DFT results

Crystal; Symmetry; System; measured; Theory; Remark; Result
Sc8Si; I4/mmm; -; -; HSE12; doubtful: it relaxed to a cell whose proportions differ from the given one's by over 8%; density of states N(E) averaged over approximately E_F ± 0.2 eV 1.081 states/eV per atom
BeHgZn8Se6Te4; C2; -; -; PBEsol; -; cell volume per atom 24.4 Å^3/atom
VAuO3; R-3; -; -; HSE06; -; calculated energy band gap 1.58 eV
VLiTe2; P63/mmc; -; -; PET-MAD-S 1.6 (machine-learned potential); -; cell volume per atom 21.5 Å^3/atom
Co6IrMo; P4/mmm; -; -; PBEsol; -; formation energy from the elements 0.03 eV per atom
D8m W5Si3; -; -; -; PET-OMat-S (machine-learned potential); -; cell volume per atom 14.6 Å^3/atom
NbAlBa2O6; Fm-3m; +2% (111) biaxial strain; -; HSE06; -; "length of lattice vector a 8.030 angstrom; mass density 6.296 g cm⁻³; ⟨d_NN⟩ 2.164 angstrom; shortest Ba nearest-neighbour distance 2.806 angstrom; largest Ba–ligand distance in the first coordination shell 2.866 angstrom; (111) out-of-plane strain -0.874 %"
Ga4NiCo2Ir; R-3m; -; -; r2SCAN; -; formation energy from the elements -0.31 eV per atom
Mo2Ru3; P3m1; at 12 GPa; -; PBEsol; -; density of states N(E) averaged over approximately E_F ± 0.2 eV 0.863 states/eV per atom
Al5Ru2Co2Rh; P4/mmm; -; -; MACE-MPA-0 (machine-learned potential); -; "G_Hill 113.9 GPa; E_VRH 285.0 GPa; single-crystal elastic constant C11 323.7 GPa; single-crystal elastic constant C12 123.0 GPa; single-crystal elastic constant C13 119.9 GPa; single-crystal elastic constant C33 342.8 GPa"
PdGe; Cmcm; -; PdGe (Pnma): volume = 15.75 Å³/atom (diffraction); PET-MAD-S 1.6 (machine-learned potential); -; cell volume per atom 17.0 Å^3/atom
C7H5Br2NO2; P-1; +1% uniaxial deformation along [010]; -; r2SCAN+rVV10; doubtful; electron effective mass m* 5.49 m₀